## Sc2CoSnO6 in R3
r2SCAN results
largest local spin magnetic moment μ_spin: 2.629 μ_B

## Cs4SSe in R-3m, I substitutional on S, site fraction 1/4
HSE06 results
largest local spin magnetic moment μ_spin: 0.007 μ_B

## AlPS4 in C2/m, neutral P interstitial, 48-atom cell
vdW-DF2 results
remark: doubtful: the result may have an error that comes from the set-up or the analysis
largest local spin magnetic moment μ_spin: 0.254 μ_B

## WMo2Cr in F-43m
r2SCAN results
remark: doubtful
largest local spin magnetic moment μ_spin: 1.012 μ_B

## Sc2C3N6 in R-3c, Ti substitutional on Sc, site fraction 1/8
r2SCAN results
remark: doubtful: the run may have ended in a false, metastable or unconverged electronic or spin state
largest local spin magnetic moment μ_spin: 0.727 μ_B

## NaCr3O8 in C2/m
PBEsol results
largest local spin magnetic moment μ_spin: 2.144 μ_B

## Bi3TaO7 in C2221, Mo substituting for Ta, 1 in 4
RS-DDH results
remark: doubtful: differences from other cells or methods may come from unequal k-meshes, smearings or other settings
largest local spin magnetic moment μ_spin: 0.538 μ_B

## Cs2KCuF6 double perovskite
PBEsol results
largest local spin magnetic moment μ_spin: 1.121 μ_B

## double perovskite NaLa2IrO6
vdW-DF2 results
largest local spin magnetic moment μ_spin: 1.064 μ_B

## BaCoS2O8 in C2/m
WC results
largest local spin magnetic moment μ_spin: 2.567 μ_B

## α-quartz GeO2, Mo substitutional on Ge, site fraction 1/9
r2SCAN results
remark: doubtful: differences from other cells or methods may come from unequal k-meshes, smearings or other settings
largest local spin magnetic moment μ_spin: 1.113 μ_B

## rhombohedral BiFeO3
revTPSS results
largest local spin magnetic moment μ_spin: 3.764 μ_B
expt.: ordered moment 3.9 μB (for Fe, give or take 0.2, including the spin that spreads onto neighbouring oxygen, at 5 K, by inelastic neutron scattering, on a single crystal)

## BaFe2P2O8 in R-3, Ge substituting for P, 1 in 8
r2SCAN results
remark: doubtful: the run may have ended in a false, metastable or unconverged electronic or spin state
largest local spin magnetic moment μ_spin: 3.639 μ_B

## double perovskite Ba2DyNbO6
HSE06 results
largest local spin magnetic moment μ_spin: 4.998 μ_B

## RbKMnF6 in F-43m
r2SCAN+rVV10 results
largest local spin magnetic moment μ_spin: 2.569 μ_B

## MnAsSe4 in P-1
HSE06 results
largest local spin magnetic moment μ_spin: 3.573 μ_B

## CsMnAs in P4/nmm, Sb substitutional on Mn, site fraction 1/8
SOGGA11 results
largest local spin magnetic moment μ_spin: 3.499 μ_B

## Mn2AgAuCu2Al2 in P-4m2
r2SCAN results
largest local spin magnetic moment μ_spin: 3.760 μ_B

## Cs2RbFeF6(110) surface in Fm-3m, thickness t = 6.5 Å
PBEsol results
largest local spin magnetic moment μ_spin: 3.989 μ_B

## TiVO4 in P21/m
PBEsol+SOC results
largest local spin magnetic moment μ_spin: 0.902 μ_B
maximum absolute site-resolved orbital moment m_orb: 0.020 μ_B

## CeSF(001) surface in P4/nmm, thickness t = 13.8 Å
HSE12s results
remark: doubtful: the cells may be in different spin or electronic states, so their differences needn't come from the stated change
largest local spin magnetic moment μ_spin: 0.962 μ_B

## xenotime HoPO4
HISS results
largest local spin magnetic moment μ_spin: 3.962 μ_B

## In5Ga2AsSb6 in Cm, neutral Ga-site vacancy (next to 1 As and 3 Sb), 42-atom host supercell
GAM results
largest local spin magnetic moment μ_spin: 0.116 μ_B

## Eu2Sn2O7 in Fd-3m
HSE06 results
largest local spin magnetic moment μ_spin: 5.969 μ_B

## Cd2MnHgTe4 in Pmm2
Hartree-Fock results
largest local spin magnetic moment μ_spin: 4.847 μ_B

## Cs2MnSe2 in Ibam
TASK results
remark: not the ground state
largest local spin magnetic moment μ_spin: 4.510 μ_B

## AcCuTeO6 in P312
r2SCAN results
largest local spin magnetic moment μ_spin: 1.030 μ_B

## K2NaMnCl6 in I4/m
SOGGA11 results
largest local spin magnetic moment μ_spin: 3.648 μ_B

## BeLa3CrS7 in P63
LDA results
remark: not the ground state
largest local spin magnetic moment μ_spin: 2.631 μ_B

## VRuIrGa(110) surface in F-43m, thickness t = 4.2 Å
vdW-DF-cx results
remark: doubtful
largest local spin magnetic moment μ_spin: 0.000 μ_B

## Sr2SbSnP in P-1, Cd substituting for Sb, 1 in 6
r2SCAN+rVV10 results
remark: doubtful: the result may have an error that comes from the set-up or the analysis
largest local spin magnetic moment μ_spin: 0.108 μ_B

## Co4NiAg3 in Cmmm
HSE06 results
largest local spin magnetic moment μ_spin: 2.228 μ_B